Q: What does r²SCAN+U give for CoFe3O6 [P-1]?
A: The density is 4.89 g/cc.

Q: What does a fit to the RPA's screening (on r²SCAN's bands) give for ordered PbBr₀.₅Cl₁.₅ [Pmc2₁, no. 26]?
A: The range-separation parameter μ is 1.23 Å⁻¹.

Q: What does r²SCAN give for Li2Ba [P63/mmc]?
A: The calculated band gap is 0.0 eV.

Q: What does r²SCAN+U+rVV10 give for TiVBr2Cl2 [P2/c]?
A: The density is 3.77 g/cc and the ΔE vs. competing phases is 143 meV per atom.

Task: estimate the r²SCAN result for U3As2N2 [R-3m].
Answer: average volume per atom 20 A^3/atom

Task: estimate the r²SCAN result for Pt₂HfAl [P6₃/mmc, no. 194].
Answer: average volume per atom 18 A^3/atom

Q: What does r²SCAN give for NaBi [I4₁/amd, no. 141]?
A: The density is 6.63 g/cc, the ΔE vs. competing phases is 92 meV per atom, the atomisation energy per atom is 1.97 eV/atom and the D(EF) is 0.43 per eV per atom.
When NaBi (P4/mmm) is measured, the density is 6.65 g/cm³ (X-ray).

Task: estimate the r²SCAN result for Y₂Co₃Si₅ [C2/c, no. 15] (remark: the magnetic order is undecided).
Answer: magnetic moment per atom 0.0 μB per atom

Q: What does r²SCAN+rVV10 give for Ba2PCl [Pnma]?
A: The density is 4.15 g/cc, the ΔE vs. competing phases is 47 meV per atom and the atomisation energy per atom is 4.28 eV/atom.
Measurements on Ba2PCl (anti-α-NaFeO2 type, R-3m) find a density of 4.01 g/cm³.

Task: estimate the r²SCAN+rVV10 result for K₂Ti₅O₈N₂ [C2/m, no. 12].
Answer: formation enthalpy -2.8 eV/atom

Q: What does r²SCAN give for KZn₄SbAs₂ [R3̄m, no. 166]?
A: The density is 5.09 g/cc, the ΔE vs. competing phases is 6 meV per atom and the atomisation energy per atom is 2.21 eV/atom.

Q: What does HSE give for Y₂HfO₅ [Cm, no. 8]?
A: The average volume per atom is 13 A^3/atom.

Q: What does r²SCAN give for LiSiON [Pna2₁, no. 33]?
A: The average volume per atom is 10 A^3/atom.

Q: What does r²SCAN+U give for Mn(ClO₄)₂ [R3̄, no. 148]?
A: The magnetic moment per atom is 0.0 μB per atom.

Q: What does r²SCAN give for ReIr [Pmma, no. 51]?
A: The formation enthalpy is -0.3 eV/atom.

Task: estimate the r²SCAN result for CsMnF₃ [R3̄m, no. 166].
Answer: highest magnetic moment on any atom 4.26 μ_B, magnetization 0.00 T and E(lowest non-FM order) − E(FM) -28 meV per magnetic atom
Measurements on CsMnF3 (Pm-3m) find an ordered moment of 4.77 μB (for Mn, 10 K, neutron powder diffraction).